Computed values

Task: estimate the r2SCAN meta-GGA result for a neutral vacancy on the oxygen sublattice (VO) in 2H-barium manganite (No. 194) (O-rich conditions).
Answer: defect formation enthalpy ΔHf 3.47 eV

Task: estimate the DFT (PBEsol) result for SrLaNi8B2 (P6/mmm).
Answer: volumetric mass density 7.92 g/cm^3, energy relative to the most stable decomposition products -6 meV/atom and density of states at the Fermi level 0.33 per eV per atom

Q: What does a hydrogen-like model (on r²SCAN's band mass) give for gallium at the cadmium position (GaCd) in BeCdSi₂P₄ (No. 82) (remark: a hydrogen-like estimate)?
A: The depth of the defect donor level from the conduction band edge (HSE06 hybrid functional) is 0.04 eV and the depth of the deepest CTL from the closest band edge (HSE06 hybrid functional) is 0.04 eV.

Task: estimate the r2SCAN meta-GGA result for HfTa₂ (No. 139).
Answer: heat of formation 0.10 eV/atom

Task: estimate the r²SCAN+rVV10 result for the (100) surface of HoSb (Fm-3m).
Answer: surface formation energy 0.78 J/m²

Q: What does the study of doping limits (r²SCAN, against HSE06's band edges) give for ordered CuInSe₀.₅S₁.₅ (No. 5)?
A: The E_CBM − E_pin for n-type doping is -0.25 eV, the Fermi-level limit for hole doping, measured upward from the top of the valence band is -0.16 eV and the higher of the two doping limits, each measured into the gap from its band edge is -0.16 eV.

Q: What does r2SCAN meta-GGA give for B2 iron monoaluminide (spin-restricted)?
A: The volumetric mass density is 5.99 g/cm^3, the crystal binding energy relative to isolated atoms is 4.20 eV/atom and the density of states at the Fermi level is 1.362 per eV per atom.
When FeAl (Pm-3m) is measured, the density is 5.56 g/cm³.

Q: What does r2SCAN meta-GGA give for melilite-type Sr₂MnSi₂O₇?
A: The G-modulus is 38 GPa and the Young's modulus E is 101 GPa.

Q: What does r²SCAN+rVV10 give for Sc₃Mg₃In₂ (No. 160)?
A: The largest atom-resolved magnetic moment is 0.27 μB, the saturation magnetization is 0.06 T, the magnitude of the spin polarization at the Fermi level is 15 % and the energy of the lowest non-ferromagnetic order relative to the ferromagnetic state is 5 meV per magnetic atom.

Task: estimate the r2SCAN meta-GGA result for RuAsTe (No. 14).
Answer: volumetric mass density 8.44 g/cm^3, energy relative to the most stable decomposition products -51 meV/atom and crystal binding energy relative to isolated atoms 4.28 eV/atom
In the lab, RuAsTe (P21/c) shows a density of 8.58 g/cm³ (arsenopyrite type, 298 K, X-ray density).

Task: estimate the r²SCAN+rVV10 result for the (112̄) surface plane of Na₄HgSe₃ (No. 9).
Answer: surface formation energy 0.31 J/m²

Q: What does r²SCAN+U give for β-zinc pyrovanadate?
A: The volumetric mass density is 4.30 g/cm^3 and the energy relative to the most stable decomposition products is 22 meV/atom.

Q: What does HSE06 hybrid DFT give for hexagonal lutetium trihydride?
A: The volumetric mass density is 8.48 g/cm^3.
Experimentally, LuH3 (P-3c1) has a density of 8.36 g/cm³ (hexagonal).

Q: What does the study of doping limits (r²SCAN, against HSE06's band edges) give for alpha-gallium(III) oxide?
A: The E_CBM − E_pin for n-type doping is -0.33 eV and the Fermi-level limit for hole doping, measured upward from the top of the valence band is 1.11 eV.

Task: estimate the G0W0 from r²SCAN (with r²SCAN's spin-orbit coupling added) result for Cd₃Al₂Ge₃O₁₂ garnet.
Answer: theoretical minimum direct band gap (G0W0+SOC) 5.03 eV and smallest vertical gap minus band gap by single-shot GW including spin-orbit effects 0.10 eV

Task: estimate the G0W0 from r²SCAN result for zinc-blende aluminum phosphide (No. 216).
Answer: theoretical minimum direct band gap (G0W0+SOC) 4.48 eV and smallest vertical gap minus band gap by single-shot GW including spin-orbit effects 1.83 eV

Q: What does r²SCAN+rVV10 give for Au₃SbSe₂S₂ (No. 5)?
A: The volume per atom is 24.6 A^3/atom.

Task: estimate the a hydrogen-like model (on r²SCAN's band mass) result for the mercury self-interstitial (Hgᵢ) in Hg₂ZnS₃ (No. 36) (remark: a hydrogen-like estimate).
Answer: DD-RSH-CAM donor ionization energy 0.01 eV and DD-RSH-CAM depth of the defect's deepest level from the nearer band edge 0.02 eV

Task: estimate the r²SCAN+U result for LiMnO(PO₄) (No. 2).
Answer: heat of formation -2.27 eV/atom

Q: What does r2SCAN meta-GGA give for CaNb₂O₄ (No. 57)?
A: The ε_elec from r2SCAN is 7.91.

Task: estimate the the study of doping limits (r²SCAN, against HSE06's band edges) result for Tl₂Ca₃Cl₈ (No. 166).
Answer: E_CBM − E_pin for n-type doping 1.75 eV

Task: estimate the r2SCAN meta-GGA result for HgCd₂O₃ (No. 12) (remark: no self-trapped carrier was found).
Answer: energy gain upon hole self-trapping 0.00 eV

Q: What does HSE06 hybrid DFT give for Al5C3N (P63mc)?
A: The theoretical bandgap energy is 1.62 eV.
Experimentally, Al5C3N (alloy, P63/mmc) has a band gap of 2.2 eV.

Q: What does r2SCAN meta-GGA give for the (001) surface plane of TiMoN₂ (No. 59)?
A: The oxygen adsorption energy calculated with the r²SCAN functional is -1.36 eV, the nitrogen adsorption energy calculated with the r²SCAN functional is -0.92 eV and the E_ads(N) − E_ads(O) (r2SCAN) is 0.444 eV.

Q: What does r2SCAN meta-GGA give for Ba₂CuZn (No. 38)?
A: The bulk modulus K is 12 GPa.

Task: estimate the r²SCAN, against HSE06's band edges result for the magnesium self-interstitial (Mgᵢ) in protoenstatite (magnesium metasilicate).
Answer: donor transition level below the conduction band minimum 1.63 eV and deepest defect level measured from the nearest band edge 1.63 eV

Task: estimate the r2SCAN meta-GGA result for defect chalcopyrite zinc thiogallate (No. 82).
Answer: magnetic moment 0.00 μB per atom

Task: estimate the the Bethe-Salpeter equation (on r²SCAN's bands) result for scheelite calcium tungstate.
Answer: BSE binding energy of the lowest singlet exciton 1.658 eV, E(first non-dark singlet) − E(S1) 191 meV and energy of the lowest singlet exciton relative to the lowest triplet 255.2 meV

Task: estimate the r2SCAN meta-GGA result for the (202̄3) surface plane of Ta₅N₆ (No. 193).
Answer: surface formation energy 2.31 J/m²

Task: estimate the r2SCAN meta-GGA result for the (101̄1) surface plane of CuAuSn (No. 194) (remark: perhaps lowered by a distortion).
Answer: surface formation energy 0.03 J/m²

Task: estimate the the study of a defect (r²SCAN, against HSE06's band edges) result for Si on As's site in BeZnGe2As4 (I-42m).
Answer: E_form (mid-gap Fermi level, growth conditions favoring the defect) 1.29 eV

Task: estimate the r²SCAN+U, scaled to measurement result for rock-salt magnesium sulfide (No. 225).
Answer: photoluminescence (PL) emission energy of divalent manganese from r2SCAN with a Hubbard U correction 1.83 eV